Computed values

formula  symmetry  case  theory  remark  result  observed
CaSe4Sr3  Pm-3m  sheared by +2.25% between the [110] and [001] axes  AM05  -  calculated smallest direct gap 2.020 eV  -
CdPb3SSe3  Imm2  uniaxial [100] strain of +1%  rVV10  -  calculated smallest direct gap 1.031 eV  -
Se2W  P-6m2  pressurized to 2 GPa  HSEsol  -  calculated smallest direct gap 1.987 eV  Se2W (P63/mmc) at ambient pressure: smallest direct gap 1.62 eV (300 K, piezoreflectance)
α-Cl6W  -  pressurized to 4.5 GPa  HSE06+D3  -  calculated smallest direct gap 2.334 eV; hole mass (harmonic mean over directions) 0.732 m_e  -
CuGaSi2O6  R3  -  HSE06 hybrid DFT  -  calculated smallest direct gap 2.678 eV  -
Ca2Cl6LiNa  R3  -  HSE06 hybrid DFT  -  calculated smallest direct gap 7.030 eV  -
Cu4SSe3Te4Y4  Pm  -  r2SCAN+SOC  -  calculated smallest direct gap 1.323 eV  -
MgBe3Se4  P-43m  +3% biaxial strain in the (001) plane, other dimensions held  HSE06 hybrid DFT  -  calculated smallest direct gap 3.576 eV; hole mass (harmonic mean over directions) 0.478 m_e; energy relative to the unstrained cell 16.29 meV/atom; mean in-plane stress, positive in tension 4.295 GPa  -
La2SeO5  Aem2  -  r2SCAN+rVV10  -  calculated smallest direct gap 3.881 eV  -
S2Sn  P2_1/c  -  B1WC  -  calculated smallest direct gap 3.001 eV  S2Sn (CdI2 type, P-3m1): smallest direct gap 2.88 eV (single crystal, forbidden direct transitions, optical absorption)
Cs2F6Pd  Fm-3m  -  HSE06 hybrid DFT  -  calculated smallest direct gap 4.759 eV; shear modulus (Hill average) 6.46 GPa; Young's modulus (Hill average) 16.99 GPa; elastic constant C11 24.24 GPa; elastic constant C12 10.78 GPa; elastic constant C44 6.29 GPa  -
CdSe2Sn3Te2  R3m  -  SCAN  doubtful: the gap is so narrow that the bands may be crossed or inverted  calculated smallest direct gap 0.431 eV  -
AsCsO4Rb2  I-42m  -  DFT-LDA  -  calculated smallest direct gap 3.087 eV  -
NbO7Sb3  C222_1  -  DFT-LDA  -  calculated smallest direct gap 1.291 eV  -
CaO3Zn2  I-4m2  -  HSE06@PBE  -  calculated smallest direct gap 3.240 eV  -
Ca2SiSe4  P21/m  -  M06  -  calculated smallest direct gap 3.649 eV  -